Simulation summary

| Crystal | Space group | System | Theory | Atomic volume [A^3/atom] | experimental value |
|---|---|---|---|---|---|
| Au2SnSb | R-3m | -1.5% biaxial strain in the (11-20) plane | optB88-vdW | 24.4 | - |
| C40 TiSi2 | - | - | HISS | 13.7 | TiSi2 (Fddd): volume = 14.14 Å³/atom (diffraction) |
| Zn2SnO4 | Cmmm | - | PBEsol | 11.7 | - |
| Cu3Au-type ZrIr3 | - | - | LDA | 15.1 | volume = 15.33 Å³/atom (diffraction) |